First-principles data

MgO (magnesia) (temperature: 300, grain: 20) was studied in Boltzmann equation in r2SCAN, where its average lattice thermal conductivity at 300 K from the Boltzmann transport equation with r2SCAN equals 57.99 W/mK, its 300 K lattice thermal conductivity (LTC) in the lowest-κ direction from r2SCAN Boltzmann transport calculations equals 57.99 W/mK, its highest-to-lowest directional ratio of lattice thermal conductivity κ$_l$ at 300 K obtained by solving the BTE with r2SCAN force constants equals 1.00, its average phonon linewidth-to-frequency ratio at 300 K from the Boltzmann transport equation with r2SCAN equals 0.72 %, its coherence fraction κ$_C$/(κ$_P$ + κ$_C$) at 300 K from r2SCAN BTE calculations equals 0.40 % and its average lattice thermal conductivity at 300 K for a grain size of 20 nm (r2SCAN) equals 20.0 W/mK. Experiment gives it a thermal conductivity of 60 W/(m K) (295 K).
thortveitite-type yttrium pyrosilicate (temperature: 300) was studied in Boltzmann equation in r2SCAN, where its average lattice thermal conductivity at 300 K from the Boltzmann transport equation with r2SCAN equals 8.27 W/mK, its 300 K lattice thermal conductivity (LTC) in the lowest-κ direction from r2SCAN Boltzmann transport calculations equals 6.15 W/mK, its highest-to-lowest directional ratio of lattice thermal conductivity κ$_l$ at 300 K obtained by solving the BTE with r2SCAN force constants equals 1.73, its average phonon linewidth-to-frequency ratio at 300 K from the Boltzmann transport equation with r2SCAN equals 1.70 % and its coherence fraction κ$_C$/(κ$_P$ + κ$_C$) at 300 K from r2SCAN BTE calculations equals 4.00 %. In the lab, it shows a thermal conductivity of 6.3 W/(m K) (polycrystal, 295 K, steady-state thermoreflectance).
TlAlGeSiO$_6$ (I4$_1$/a) (temperature: 300) was studied in Boltzmann equation in r2SCAN, where its average lattice thermal conductivity at 300 K from the Boltzmann transport equation with r2SCAN equals 0.99 W/mK, its 300 K lattice thermal conductivity (LTC) in the lowest-κ direction from r2SCAN Boltzmann transport calculations equals 0.96 W/mK, its highest-to-lowest directional ratio of lattice thermal conductivity κ$_l$ at 300 K obtained by solving the BTE with r2SCAN force constants equals 1.08, its mean relative phonon linewidth at 300 K (r2SCAN) equals 6.1 % and its relative coherence contribution to the lattice thermal conductivity at 300 K (r2SCAN) equals 70 %.
Within Boltzmann equation in r2SCAN, ordered Cs$_2$Hg$_{1.5}$Zn$_{1.5}$SiSe$_6$ (C2/c) (temperature: 300) is found to have an average lattice thermal conductivity at 300 K from the Boltzmann transport equation with r2SCAN of 0.33 W/mK, a 300 K lattice thermal conductivity (LTC) in the lowest-κ direction from r2SCAN Boltzmann transport calculations of 0.26 W/mK, a highest-to-lowest directional ratio of lattice thermal conductivity κ$_l$ at 300 K obtained by solving the BTE with r2SCAN force constants of 1.44, a mean relative phonon linewidth at 300 K (r2SCAN) of 6.0 % and a relative coherence contribution to the lattice thermal conductivity at 300 K (r2SCAN) of 43 %.
SrMg2F6 (Pnma) (temperature: 300) was studied in Boltzmann equation in r2SCAN, where its average lattice thermal conductivity at 300 K from the Boltzmann transport equation with r2SCAN equals 4.39 W/mK, its 300 K lattice thermal conductivity (LTC) in the lowest-κ direction from r2SCAN Boltzmann transport calculations equals 3.72 W/mK, its highest-to-lowest directional ratio of lattice thermal conductivity κ$_l$ at 300 K obtained by solving the BTE with r2SCAN force constants equals 1.48, its mean relative phonon linewidth at 300 K (r2SCAN) equals 2.0 % and its coherence fraction κ$_C$/(κ$_P$ + κ$_C$) at 300 K from r2SCAN BTE calculations equals 15.00 %.
Within Boltzmann equation in r2SCAN+rVV10, KTlIn2TeSe3 (P21) (temperature: 300) is found to have an average lattice thermal conductivity at 300 K from the Boltzmann transport equation with r2SCAN of 0.55 W/mK, a 300 K lattice thermal conductivity (LTC) in the lowest-κ direction from r2SCAN Boltzmann transport calculations of 0.33 W/mK, a highest-to-lowest directional ratio of lattice thermal conductivity κ$_l$ at 300 K obtained by solving the BTE with r2SCAN force constants of 2.92, an average phonon linewidth-to-frequency ratio at 300 K from the Boltzmann transport equation with r2SCAN of 4.20 % and a coherence fraction κ$_C$/(κ$_P$ + κ$_C$) at 300 K from r2SCAN BTE calculations of 20.00 %.
Cs$_3$SrBiZrTe$_3$ (P2$_1$/c) (temperature: 300) was studied in Boltzmann equation in r2SCAN, where its average lattice thermal conductivity at 300 K from the Boltzmann transport equation with r2SCAN equals 0.19 W/mK, its 300 K lattice thermal conductivity (LTC) in the lowest-κ direction from r2SCAN Boltzmann transport calculations equals 0.18 W/mK, its highest-to-lowest directional ratio of lattice thermal conductivity κ$_l$ at 300 K obtained by solving the BTE with r2SCAN force constants equals 1.13, its mean relative phonon linewidth at 300 K (r2SCAN) equals 4.9 % and its relative coherence contribution to the lattice thermal conductivity at 300 K (r2SCAN) equals 54 %.
HfGeO$_4$ (hafnium germanate) (I4$_1$/amd) (temperature: 300) was studied in Boltzmann equation in r2SCAN, where its average lattice thermal conductivity at 300 K from the Boltzmann transport equation with r2SCAN equals 12.94 W/mK, its 300 K lattice thermal conductivity (LTC) in the lowest-κ direction from r2SCAN Boltzmann transport calculations equals 12.24 W/mK, its highest-to-lowest directional ratio of lattice thermal conductivity κ$_l$ at 300 K obtained by solving the BTE with r2SCAN force constants equals 1.17, its average phonon linewidth-to-frequency ratio at 300 K from the Boltzmann transport equation with r2SCAN equals 1.37 % and its coherence fraction κ$_C$/(κ$_P$ + κ$_C$) at 300 K from r2SCAN BTE calculations equals 2.86 %.
BaNiO3 (No. 185) (temperature: 300) was studied in Boltzmann equation in r2SCAN, where its average lattice thermal conductivity at 300 K from the Boltzmann transport equation with r2SCAN equals 14.30 W/mK, its κ$_{lat}$ along the lowest-conductivity axis (T = 300 K, r²SCAN) equals 2.77 W/mK, its κ$_L$,max/κ$_L$,min (r2SCAN, 300 K) equals 13.5, its mean relative phonon linewidth at 300 K (r2SCAN) equals 1.5 % and its coherence fraction κ$_C$/(κ$_P$ + κ$_C$) at 300 K from r2SCAN BTE calculations equals 6.02 %.
Within Boltzmann equation in r2SCAN+rVV10, Hg2CdZnS4 (I-42m) (temperature: 300) is found to have an average lattice thermal conductivity at 300 K from the Boltzmann transport equation with r2SCAN of 1.04 W/mK, a 300 K lattice thermal conductivity (LTC) in the lowest-κ direction from r2SCAN Boltzmann transport calculations of 0.65 W/mK, a highest-to-lowest directional ratio of lattice thermal conductivity κ$_l$ at 300 K obtained by solving the BTE with r2SCAN force constants of 1.89, an average phonon linewidth-to-frequency ratio at 300 K from the Boltzmann transport equation with r2SCAN of 4.05 % and a coherence fraction κ$_C$/(κ$_P$ + κ$_C$) at 300 K from r2SCAN BTE calculations of 13.11 %.
Sr$_2$Dy$_2$CuAuTe$_3$Se$_3$ (P2$_1$/m) (temperature: 300) was studied in Boltzmann equation in r2SCAN+rVV10, where its average lattice thermal conductivity at 300 K from the Boltzmann transport equation with r2SCAN equals 0.59 W/mK, its 300 K lattice thermal conductivity (LTC) in the lowest-κ direction from r2SCAN Boltzmann transport calculations equals 0.39 W/mK, its highest-to-lowest directional ratio of lattice thermal conductivity κ$_l$ at 300 K obtained by solving the BTE with r2SCAN force constants equals 2.18, its mean phonon Γ/ω (r2SCAN+vdW, 300 K) equals 6.3 % and its proportion of κ$_{lat}$ due to interband phonon tunnelling at 300 K (r2SCAN with vdW interactions) equals 34 %.
Within Boltzmann equation in r2SCAN+rVV10, W3Te4Se2 (C2/c) (temperature: 300) (remark: relaxed again to a c axis 8% shorter than its try's) is found to have an average lattice thermal conductivity at 300 K from the Boltzmann transport equation with r2SCAN of 18.45 W/mK, a 300 K lattice thermal conductivity (LTC) in the lowest-κ direction from r2SCAN Boltzmann transport calculations of 2.02 W/mK, a highest-to-lowest directional ratio of lattice thermal conductivity κ$_l$ at 300 K obtained by solving the BTE with r2SCAN force constants of 13.20, an average phonon linewidth-to-frequency ratio at 300 K from the Boltzmann transport equation with r2SCAN of 0.30 % and a coherence fraction κ$_C$/(κ$_P$ + κ$_C$) at 300 K from r2SCAN BTE calculations of 1.00 %.
ZnAl$_2$SiN$_4$ (I-42m) (temperature: 300) was studied in Boltzmann equation in r2SCAN, where its average lattice thermal conductivity at 300 K from the Boltzmann transport equation with r2SCAN equals 70.46 W/mK, its κ$_{lat}$ along the lowest-conductivity axis (T = 300 K, r²SCAN) equals 69.6 W/mK, its highest-to-lowest directional ratio of lattice thermal conductivity κ$_l$ at 300 K obtained by solving the BTE with r2SCAN force constants equals 1.04, its average phonon linewidth-to-frequency ratio at 300 K from the Boltzmann transport equation with r2SCAN equals 0.41 % and its coherence fraction κ$_C$/(κ$_P$ + κ$_C$) at 300 K from r2SCAN BTE calculations equals 0.24 %.
Within Boltzmann equation in r2SCAN+rVV10, ZnBe$_2$Se$_3$ (Cc) (temperature: 300, grain: 20) is found to have an average lattice thermal conductivity at 300 K from the Boltzmann transport equation with r2SCAN of 19.73 W/mK, a 300 K lattice thermal conductivity (LTC) in the lowest-κ direction from r2SCAN Boltzmann transport calculations of 18.11 W/mK, a highest-to-lowest directional ratio of lattice thermal conductivity κ$_l$ at 300 K obtained by solving the BTE with r2SCAN force constants of 1.16, an average phonon linewidth-to-frequency ratio at 300 K from the Boltzmann transport equation with r2SCAN of 0.52 %, a coherence fraction κ$_C$/(κ$_P$ + κ$_C$) at 300 K from r2SCAN BTE calculations of 0.58 % and an orientationally averaged lattice contribution to the thermal conductivity for a crystallite size of 20 nm at 300 K (vdW-corrected r2SCAN) of 3.6 W/mK.
Within Boltzmann equation in r2SCAN+rVV10, BeAlB (F-43m) (temperature: 300, grain: 20) (remark: without scattering by electrons) is found to have an average lattice thermal conductivity at 300 K from the Boltzmann transport equation with r2SCAN of 30.05 W/mK, a 300 K lattice thermal conductivity (LTC) in the lowest-κ direction from r2SCAN Boltzmann transport calculations of 30.05 W/mK, a highest-to-lowest directional ratio of lattice thermal conductivity κ$_l$ at 300 K obtained by solving the BTE with r2SCAN force constants of 1.00 and an orientationally averaged lattice contribution to the thermal conductivity for a crystallite size of 20 nm at 300 K (vdW-corrected r2SCAN) of 9.5 W/mK.
Within Boltzmann equation in r2SCAN+rVV10, Sn(OH)N (Cmc2$_1$) (temperature: 300) is found to have an average lattice thermal conductivity at 300 K from the Boltzmann transport equation with r2SCAN of 32.81 W/mK, a lowest directional κ$_L$ at 300 K (r2SCAN+vdW) of 7.85 W/mK, a highest-to-lowest directional ratio of lattice thermal conductivity κ$_l$ at 300 K obtained by solving the BTE with r2SCAN force constants of 5.79, a mean phonon Γ/ω (r2SCAN+vdW, 300 K) of 1.1 % and a coherence fraction κ$_C$/(κ$_P$ + κ$_C$) at 300 K from r2SCAN BTE calculations of 0.47 %.
Within Boltzmann equation in r2SCAN, AgAuGaAlTe$_4$ (I-4) (temperature: 300) is found to have an average lattice thermal conductivity at 300 K from the Boltzmann transport equation with r2SCAN of 0.44 W/mK, a 300 K lattice thermal conductivity (LTC) in the lowest-κ direction from r2SCAN Boltzmann transport calculations of 0.36 W/mK, a highest-to-lowest directional ratio of lattice thermal conductivity κ$_l$ at 300 K obtained by solving the BTE with r2SCAN force constants of 1.32, an average phonon linewidth-to-frequency ratio at 300 K from the Boltzmann transport equation with r2SCAN of 7.82 % and a coherence fraction κ$_C$/(κ$_P$ + κ$_C$) at 300 K from r2SCAN BTE calculations of 23.47 %.
Within Boltzmann equation in r2SCAN, Ba$_2$HgTe$_3$ (Pnma) (temperature: 300) is found to have an average lattice thermal conductivity at 300 K from the Boltzmann transport equation with r2SCAN of 0.57 W/mK, a 300 K lattice thermal conductivity (LTC) in the lowest-κ direction from r2SCAN Boltzmann transport calculations of 0.44 W/mK, a highest-to-lowest directional ratio of lattice thermal conductivity κ$_l$ at 300 K obtained by solving the BTE with r2SCAN force constants of 1.66, an average phonon linewidth-to-frequency ratio at 300 K from the Boltzmann transport equation with r2SCAN of 3.92 % and a coherence fraction κ$_C$/(κ$_P$ + κ$_C$) at 300 K from r2SCAN BTE calculations of 22.61 %.
Within Boltzmann equation in r2SCAN+rVV10, ZnInNS (P3m1) (temperature: 300, grain: 20) is found to have an average lattice thermal conductivity at 300 K from the Boltzmann transport equation with r2SCAN of 40.83 W/mK, a 300 K lattice thermal conductivity (LTC) in the lowest-κ direction from r2SCAN Boltzmann transport calculations of 30.50 W/mK, a highest-to-lowest directional ratio of lattice thermal conductivity κ$_l$ at 300 K obtained by solving the BTE with r2SCAN force constants of 1.51, an average phonon linewidth-to-frequency ratio at 300 K from the Boltzmann transport equation with r2SCAN of 0.64 %, a coherence fraction κ$_C$/(κ$_P$ + κ$_C$) at 300 K from r2SCAN BTE calculations of 0.14 % and an orientationally averaged lattice contribution to the thermal conductivity for a crystallite size of 20 nm at 300 K (vdW-corrected r2SCAN) of 6.03 W/mK.
ordered Mg$_{0.5}$Zn$_{0.5}$Se (R3m) (temperature: 300) was studied in Boltzmann equation in r2SCAN+rVV10, where its average lattice thermal conductivity at 300 K from the Boltzmann transport equation with r2SCAN equals 12.11 W/mK, its lowest directional κ$_L$ at 300 K (r2SCAN+vdW) equals 10.22 W/mK, its κ$_{lat}$ anisotropy (most conductive over least conductive direction) at T = 300 K in r2SCAN with a dispersion correction equals 1.3 and its mean phonon Γ/ω (r2SCAN+vdW, 300 K) equals 0.9 %.
Ba$_4$PdP$_2$ (I-42d) (temperature: 300) was studied in Boltzmann equation in r2SCAN+rVV10, where its average lattice thermal conductivity at 300 K from the Boltzmann transport equation with r2SCAN equals 1.27 W/mK, its 300 K lattice thermal conductivity (LTC) in the lowest-κ direction from r2SCAN Boltzmann transport calculations equals 1.20 W/mK, its highest-to-lowest directional ratio of lattice thermal conductivity κ$_l$ at 300 K obtained by solving the BTE with r2SCAN force constants equals 1.16, its average phonon linewidth-to-frequency ratio at 300 K from the Boltzmann transport equation with r2SCAN equals 2.43 % and its coherence fraction κ$_C$/(κ$_P$ + κ$_C$) at 300 K from r2SCAN BTE calculations equals 11.97 %.
Nd$_2$Ge$_2$O$_7$ (neodymium pyrogermanate) (Fd-3m) (temperature: 300) was studied in Boltzmann equation in r2SCAN, where its average lattice thermal conductivity at 300 K from the Boltzmann transport equation with r2SCAN equals 5.85 W/mK, its κ$_{lat}$ along the lowest-conductivity axis (T = 300 K, r²SCAN) equals 5.90 W/mK, its highest-to-lowest directional ratio of lattice thermal conductivity κ$_l$ at 300 K obtained by solving the BTE with r2SCAN force constants equals 1.00, its average phonon linewidth-to-frequency ratio at 300 K from the Boltzmann transport equation with r2SCAN equals 2.65 % and its coherence fraction κ$_C$/(κ$_P$ + κ$_C$) at 300 K from r2SCAN BTE calculations equals 10.32 %.
ordered Sr$_{0.5}$Ca$_{0.5}$Se (R-3m) (temperature: 300, grain: 20) was studied in Boltzmann equation in r2SCAN+rVV10, where its average lattice thermal conductivity at 300 K from the Boltzmann transport equation with r2SCAN equals 9.72 W/mK, its 300 K lattice thermal conductivity (LTC) in the lowest-κ direction from r2SCAN Boltzmann transport calculations equals 9.59 W/mK, its highest-to-lowest directional ratio of lattice thermal conductivity κ$_l$ at 300 K obtained by solving the BTE with r2SCAN force constants equals 1.04, its average phonon linewidth-to-frequency ratio at 300 K from the Boltzmann transport equation with r2SCAN equals 0.80 %, its coherence fraction κ$_C$/(κ$_P$ + κ$_C$) at 300 K from r2SCAN BTE calculations equals 1.00 % and its orientationally averaged lattice contribution to the thermal conductivity for a crystallite size of 20 nm at 300 K (vdW-corrected r2SCAN) equals 3.9 W/mK.
Within Boltzmann equation in r2SCAN+rVV10, HgZnGeTe$_4$ (I-4) (temperature: 300) is found to have an average lattice thermal conductivity at 300 K from the Boltzmann transport equation with r2SCAN of 1.98 W/mK, a 300 K lattice thermal conductivity (LTC) in the lowest-κ direction from r2SCAN Boltzmann transport calculations of 0.96 W/mK, a highest-to-lowest directional ratio of lattice thermal conductivity κ$_l$ at 300 K obtained by solving the BTE with r2SCAN force constants of 2.59, an average phonon linewidth-to-frequency ratio at 300 K from the Boltzmann transport equation with r2SCAN of 1.69 % and a coherence fraction κ$_C$/(κ$_P$ + κ$_C$) at 300 K from r2SCAN BTE calculations of 2.99 %.
LaPa$_7$O$_{19}$ (R3m) (temperature: 300) was studied in Boltzmann equation in r2SCAN, where its average lattice thermal conductivity at 300 K from the Boltzmann transport equation with r2SCAN equals 4.77 W/mK, its κ$_{lat}$ along the lowest-conductivity axis (T = 300 K, r²SCAN) equals 3.24 W/mK, its κ$_L$,max/κ$_L$,min (r2SCAN, 300 K) equals 1.7, its mean relative phonon linewidth at 300 K (r2SCAN) equals 2.8 % and its coherence fraction κ$_C$/(κ$_P$ + κ$_C$) at 300 K from r2SCAN BTE calculations equals 18.27 %.
α-As2Te3 (C2/m) (temperature: 300) was studied in Boltzmann equation in r2SCAN+rVV10, where its average lattice thermal conductivity at 300 K from the Boltzmann transport equation with r2SCAN equals 1.27 W/mK, its 300 K lattice thermal conductivity (LTC) in the lowest-κ direction from r2SCAN Boltzmann transport calculations equals 0.57 W/mK, its highest-to-lowest directional ratio of lattice thermal conductivity κ$_l$ at 300 K obtained by solving the BTE with r2SCAN force constants equals 3.95, its average phonon linewidth-to-frequency ratio at 300 K from the Boltzmann transport equation with r2SCAN equals 2.84 % and its coherence fraction κ$_C$/(κ$_P$ + κ$_C$) at 300 K from r2SCAN BTE calculations equals 10.75 %. In the lab, As2Te3 (C2/m) shows a thermal conductivity of 2.5 W/(m K) (298 K).
Lu2CrThO8 (P-42m) (temperature: 300) was studied in Boltzmann equation in r2SCAN, where its average lattice thermal conductivity at 300 K from the Boltzmann transport equation with r2SCAN equals 5.26 W/mK, its κ$_{lat}$ along the lowest-conductivity axis (T = 300 K, r²SCAN) equals 2.56 W/mK, its κ$_L$,max/κ$_L$,min (r2SCAN, 300 K) equals 2.6, its mean relative phonon linewidth at 300 K (r2SCAN) equals 2.7 % and its coherence fraction κ$_C$/(κ$_P$ + κ$_C$) at 300 K from r2SCAN BTE calculations equals 7.21 %.
ZnO (zinc(II) oxide) (F-43m) (temperature: 300, grain: 20) was studied in Boltzmann equation in r2SCAN, where its average lattice thermal conductivity at 300 K from the Boltzmann transport equation with r2SCAN equals 52.90 W/mK, its 300 K lattice thermal conductivity (LTC) in the lowest-κ direction from r2SCAN Boltzmann transport calculations equals 52.90 W/mK, its highest-to-lowest directional ratio of lattice thermal conductivity κ$_l$ at 300 K obtained by solving the BTE with r2SCAN force constants equals 1.00, its average phonon linewidth-to-frequency ratio at 300 K from the Boltzmann transport equation with r2SCAN equals 0.70 %, its coherence fraction κ$_C$/(κ$_P$ + κ$_C$) at 300 K from r2SCAN BTE calculations equals 1.00 % and its lattice contribution to the thermal conductivity κ$_{lat}$ (300 K, 20 nm grains, r2SCAN) equals 11.8 W/mK. Experimentally, ZnO (P63mc) has a thermal conductivity of 54 W/(m K) (300 K, handbook value).
HgTe$_5$ (P3$_2$21) (temperature: 300) was studied in Boltzmann equation in r2SCAN+rVV10, where its average lattice thermal conductivity at 300 K from the Boltzmann transport equation with r2SCAN equals 0.53 W/mK, its 300 K lattice thermal conductivity (LTC) in the lowest-κ direction from r2SCAN Boltzmann transport calculations equals 0.47 W/mK, its highest-to-lowest directional ratio of lattice thermal conductivity κ$_l$ at 300 K obtained by solving the BTE with r2SCAN force constants equals 1.39, its average phonon linewidth-to-frequency ratio at 300 K from the Boltzmann transport equation with r2SCAN equals 3.24 % and its coherence fraction κ$_C$/(κ$_P$ + κ$_C$) at 300 K from r2SCAN BTE calculations equals 20.07 %.
Within Boltzmann equation in r2SCAN+D4, Ge$_2$Si$_5$As (P-3m1) (temperature: 300) is found to have an average lattice thermal conductivity at 300 K from the Boltzmann transport equation with r2SCAN of 32.21 W/mK, a lowest directional κ$_L$ at 300 K (r2SCAN+vdW) of 2.57 W/mK, a highest-to-lowest directional ratio of lattice thermal conductivity κ$_l$ at 300 K obtained by solving the BTE with r2SCAN force constants of 18.27, a mean phonon Γ/ω (r2SCAN+vdW, 300 K) of 0.3 % and a coherence fraction κ$_C$/(κ$_P$ + κ$_C$) at 300 K from r2SCAN BTE calculations of 1.00 %.
w-boron nitride (temperature: 300, grain: 20) was studied in Boltzmann equation in r2SCAN+rVV10, where its average lattice thermal conductivity at 300 K from the Boltzmann transport equation with r2SCAN equals 674.64 W/mK, its 300 K lattice thermal conductivity (LTC) in the lowest-κ direction from r2SCAN Boltzmann transport calculations equals 635.34 W/mK, its highest-to-lowest directional ratio of lattice thermal conductivity κ$_l$ at 300 K obtained by solving the BTE with r2SCAN force constants equals 1.09, its average phonon linewidth-to-frequency ratio at 300 K from the Boltzmann transport equation with r2SCAN equals 0.00 %, its coherence fraction κ$_C$/(κ$_P$ + κ$_C$) at 300 K from r2SCAN BTE calculations equals 0.00 % and its orientationally averaged lattice contribution to the thermal conductivity for a crystallite size of 20 nm at 300 K (vdW-corrected r2SCAN) equals 60.5 W/mK. In experiments on BN (cubic, F-43m), the thermal conductivity is 6 W/(cm K) (300 K).
NaCoGeO$_4$ (P2$_1$/m) (temperature: 300) was studied in Boltzmann equation in r2SCAN, where its average lattice thermal conductivity at 300 K from the Boltzmann transport equation with r2SCAN equals 14.38 W/mK, its κ$_{lat}$ along the lowest-conductivity axis (T = 300 K, r²SCAN) equals 3.21 W/mK, its κ$_L$,max/κ$_L$,min (r2SCAN, 300 K) equals 6.3, its mean relative phonon linewidth at 300 K (r2SCAN) equals 1.1 % and its coherence fraction κ$_C$/(κ$_P$ + κ$_C$) at 300 K from r2SCAN BTE calculations equals 2.52 %.